Computed values

Crystal; Space group; Case; Theory; Remark; Result; experiment
Ag2AlGaS4; I-4; -; DFT (LDA); -; mean atomic volume 20.3 Å3/atom; -
Sc5GaTe4; I4/m; (100) surface, 9.1 Å film; DFT-r2SCAN; -; WF 3.29 eV; -
AlInPSb; R3m; (11-20) slab, 4.2 Å thick layer; DFT-HSE06; -; electron affinity 3.46 eV; -
Br4I2Pb2Sr; Pm; -; vdW-DF2; doubtful: it includes the strain energy of another functional's geometry; ΔH_mix relative to SrPb2Br6 (R-3m) and SrPb2I6 (R-3m) 12.71 meV per atom; -
Ag2GeHgS2Se2; C2; point defect Al(Hg), 1/4 substitution; DFT-HSE06; doubtful; "net spin magnetisation per cell 0.500 μB; maximum local spin moment 0.056 μB"; -
AlCaCu; I4/mmm; (1 0 0) slab, 6.5 Å thick layer; DFT-PBEsol; -; WF 3.36 eV; -
half-Heusler BiLuPd; -; -; DFT-PBEsol; -; "lattice parameter along the a axis 6.560 Å; mass density 11.54 g cm⁻³; average nearest-neighbor distance 2.841 Å; average bond length from Lu to its 4 closest atoms 2.841 Å"; a = 6.568 Å (half-Heusler (MgAgAs type), single crystal, 295 K, single-crystal X-ray diffraction)
Mg4GaPb; P4/mmm; -; DFT-PBEsol; -; bulk modulus K 41 GPa; -
BiGaO3; P21/c; (0 0 1) slab, 11.3 Å thick layer; DFT-HSE06; -; "average nearest-neighbor distance 1.929 Å; vertical distance between the film's topmost and bottommost nuclei 10.10 Å; smallest interatomic separation 1.819 Å"; -
Ag2BaSe3SnTe; P1; point defect Al(Sn), 1/4 substitution; DFT-r2SCAN; doubtful; energy of substitution -1.14 eV; -
Cu4Nb4Si4Ta; I4/m; point defect Va(Nb)[0], cell size N_atoms = 26; r²SCAN+D3(BJ)-ATM; -; D(E) averaged from about 0.4 eV below to about 0.4 eV above EF 0.385 states/eV per atom; -
BiO4Ru; Cmcm; -; DFT-PBEsol; doubtful; formation energy per atom -1.16 eV per atom; -
AsNi2PRh2; P4mm; point defect Ir(Rh) (next to 1 P), 1/8 substitution; vdW-DF-C09; doubtful: it includes the strain energy of another functional's geometry; energy of substitution 0.87 eV; -
CuO7Rb4Si2; P-1; point defect S(O) (site 3 of 4), 1/14 substitution; DFT-HSE06; -; "calculated largest gap near EF 3.615 eV; calculated energy separation between the highest filled and lowest empty states 3.615 eV; net spin magnetisation per cell 2 μB; maximum local spin moment 0.692 μB"; -
AlNb2V3; P63/mmc; point defect Ti(Nb), 1/12 substitution; DFT-r2SCAN; -; D(E) averaged from about 0.4 eV below to about 0.4 eV above EF 1.063 states/eV per atom; -
MnAu8Cu2; C2/m; (001) surface, 12.1 Å film; DFT-r2SCAN; -; WF 4.64 eV; -
Ni5Ti3; Amm2; -; RPA@PBEsol; doubtful: it includes the strain energy of another functional's geometry; enthalpy of mixing ΔH_mix with respect to pure P63/mmc titanium and P63/mmc nickel -342.3 meV per atom; -
BaMo2F8; Immm; (010) surface, 8.3 Å film; DFT-HSE06; not the ground state; calculated bandgap 3.47 eV; -
AsGaIn2P2; Cm; -; PET-OMAD-S+D3(BJ) (machine-learned potential); -; mean atomic volume 23.7 Å3/atom; -
CoNiPdPt; I-4m2; (1 0 0) slab, 7.5 Å thick layer; BLYP; -; net magnetization 0.86 μ_B/atom; -
tetragonal CuO2Sr; -; point defect Li(Cu), 1/8 substitution; DFT-r2SCAN; doubtful: the cells may be in different spin or electronic states, so their differences needn't come from the stated change; D(E) averaged from about 0.4 eV below to about 0.4 eV above EF 0.164 states/eV per atom; -
InAu5Sb2; P21/m; -; PET-OMAD-S (machine-learned potential); -; formation energy per atom 0.01 eV per atom; -
Pd2Pt8Rh; C2/m; (1 0 0) slab, 6.8 Å thick layer; r²SCAN+SOC; doubtful: it includes the strain energy of another functional's geometry; surface energy σ 1.93 J/m^2; -
Co3FeSc2; P63/mmc; (10-10) slab, 4.2 Å thick layer; DFT-HSE06; -; calculated bandgap 0.00 eV; -
CrIn2O8Te; Cmmm; (0 1 0) slab, 10.3 Å thick layer; DFT-PBEsol; -; net magnetization 0.17 μ_B/atom; -
perovskite BaO3Sn; -; -; DFT-r2SCAN; -; "isotropic shear modulus μ (Hill approximation) 102.7 GPa; E_Hill 253.3 GPa; Hill-averaged Poisson ratio 0.234; polycrystalline longitudinal elastic wave velocity vl 6.422 km s⁻¹; speed of sound (shear waves, polycrystal) 3.787 km s⁻¹; θD from elastic constants 517.1 K"; shear modulus 99.9 GPa (cubic, ceramic, 298 K, about 95% dense), Young's modulus 244 GPa (ceramic, 298 K, 95% dense), Poisson's ratio 0.22 (cubic, ceramic, 298 K, about 95% dense, derived from measured E and G), longitudinal speed of sound 6150 m/s, or 6.15 km/s (cubic, single crystal, 298 K, flux-grown), transverse speed of sound 3814 m/s (cubic, ceramic, ultrasonic pulse-echo), Debye temperature 522 K (polycrystal, 95% dense, from elastic constants, ultrasonic pulse-echo sound speeds)
KMnSb; P4/nmm; -; DFT-PBEsol; not the ground state; mean atomic volume 27.9 Å3/atom; volume 29.00 Å³/atom (diffraction)
Ga4SeS3; C2/m; sheet, 1 layer; r²SCAN+D3(BJ)-ATM; -; mh* (harmonic average over directions) 3.267 m_0; -
Pd2P; Fm-3m; (111) surface, 9.8 Å film; r²SCAN+D3(BJ)-ATM; -; D(E) averaged from about 0.2 eV below to about 0.2 eV above EF 0.542 states/eV per atom; -
As2BiSb; Pm; -; LAK; -; calculated bandgap 0.00 eV; -
B4Co2V; Immm; -; DFT-r2SCAN; -; "lattice parameter along the a axis 2.973 Å; lattice constant b 2.957 Å; cell length c 12.22 Å; mass density 6.554 g cm⁻³; average nearest-neighbor distance 1.903 Å; average bond length from V to its 12 closest atoms 2.298 Å"; -
1T-NbSe2; -; point defect Sb(Nb), 1/9 substitution; optB88-vdW; -; D(E) averaged from about 0.4 eV below to about 0.4 eV above EF 0.504 states/eV per atom; -